Simulation summary

In4Se3S [P3m1]
functional: r2SCAN+D3(BJ)
calculated lowest direct bandgap: 0.898 eV

L12 ZrPt₃ [No. 221]
functional: r2SCAN
volume per atom: 16.3 Å³/atom
experimental value: volume = 15.88 Å³/atom (diffraction)

YIn₂AlAs₄ [No. 139]
functional: PET-MAD-S 1.6 (machine-learned potential)
softest optical mode frequency at q = 0 (negative if unstable): -149.7 cm-1

Mg₃Au₂Zn [No. 65], -2% strain applied along the [010] axis
functional: r2SCAN
strain energy per atom: 2.328 meV atom⁻¹
uniaxial stress (+ tensile, − compressive): -1.800 GPa

BiSbS₄ [No. 2]
functional: r2SCAN+D3(BJ)
density ρ: 5.316 g/cm3
average nearest-neighbor distance ⟨dNN⟩: 2.378 Å

NbVRu4Zn2 [P4/mmm], +1% uniaxial strain along [110]
functional: optPBE-vdW
mean density of states in a window of roughly ±0.2 eV centred on EF: 0.642 states/eV per atom
strain energy per atom: 1.186 meV atom⁻¹
uniaxial stress (+ tensile, − compressive): 2.652 GPa

Cr₂TaMoC₄ [No. 25]
functional: MACE-MPA-0 (machine-learned potential)
softest optical mode frequency at q = 0 (negative if unstable): 123.5 cm-1

H3Se2 [P1], at 4 GPa
functional: rev-vdW-DF2
volume per atom: 13.3 Å³/atom

Ge2In2S5 [P-3m1]
functional: HSE06
calculated lowest direct bandgap: 1.207 eV

Ti₂Ag₃ [No. 129]
functional: revTPSS
remark: doubtful: it includes the strain energy of another functional's geometry
energy relative to the I4/mmm phase: -82.00 meV atom⁻¹

Sr₁₀N₄SeS₃ [No. 1], under biaxial strain of -1% in the (010) plane
functional: HSE03
electron effective mass m*: 0.30 mₑ

Fe₇Co₅PtNi [No. 99], at 5 GPa
functional: MACE-MPA-0 (machine-learned potential)
volume per atom: 11.8 Å³/atom

BaPdRuGe₂ [No. 119]
functional: r2SCAN
formation enthalpy: -0.64 eV atom⁻¹

Cs2TlAlCl6 [Fm-3m], -0.75% biaxial strain in the (111) plane
functional: GLLB-SC
directional harmonic mean hole mass ⟨1/mh*⟩⁻¹: 1.431 mₑ

orthorhombic LaTiO₃, [010]–[001] shear strain: +4.5%
functional: r2SCAN
average nearest-neighbor distance ⟨dNN⟩: 2.101 Å
shortest La–neighbor distance in the first coordination shell: 2.470 Å
maximum first-shell bond length around lanthanum: 2.782 Å

Ge [P43212], +0.5% biaxial strain in the (001) plane
functional: MACE-MPA-0 (machine-learned potential)
strain energy per atom: 0.483 meV atom⁻¹
mean in-plane stress (negative in compression): 0.700 GPa